First-principles data

| Formula | Space group | System | Method | Result | measured |
|---|---|---|---|---|---|
| ordered ZnS$_{0.6}$Se$_{0.4}$ | Cm | point defect I$_{\mathrm{S}}$ (site 2 of 3), 1/9 substitution | SevenNet-0 (machine-learned potential) | ΔE$_{sub}$ 0.8 eV | - |
| selenium | P3$_{1}$21 | - | PBE+D3(BJ) | lattice parameter a 4.069 angstrom; c 5.131 angstrom | a = 4.355, c = 4.949 Å (diffraction) |